Formula	Space group	Case	Theory	Calculated min. direct gap [eV]	experiment
marcasite-type OsP$_2$	-	uniaxial strain ∥ [010]: +1.6%	HSE03	1.762	-
O6 Pb2 Sn1 Zr1	Amm2	-	r²SCAN	2.962	-
SnHf3O8	P3m1	+1.6% biaxial strain in the (0001) plane	HSE06@PBE	5.546	-
Sn3SiC4	P-43m	+0.75% biaxial strain in the (001) plane	PBE	1.593	-
Y2ScNbO7	Cm	-	HSE06	5.821	-
Hf1 S4 Sn1	P3m1	shear strain of +0.75% between the [1$\bar{1}$00] and [11$\bar{2}$0] directions	GW (G0W0@PBE)	2.607	-
Cs2 Li2 O4 Si1	P$\bar{1}$	(100) in-plane biaxial strain of -2.4%	HSE06@PBE	5.792	-
Ca2 N2 Zn1	I4/mmm	uniaxial strain ∥ [110]: +1.2%	PBEsol	0.974	unstrained Ca2 N2 Zn1 (crystalline Ca2 N2 Zn1, I4/mmm): smallest direct gap = 1.9 eV (powder)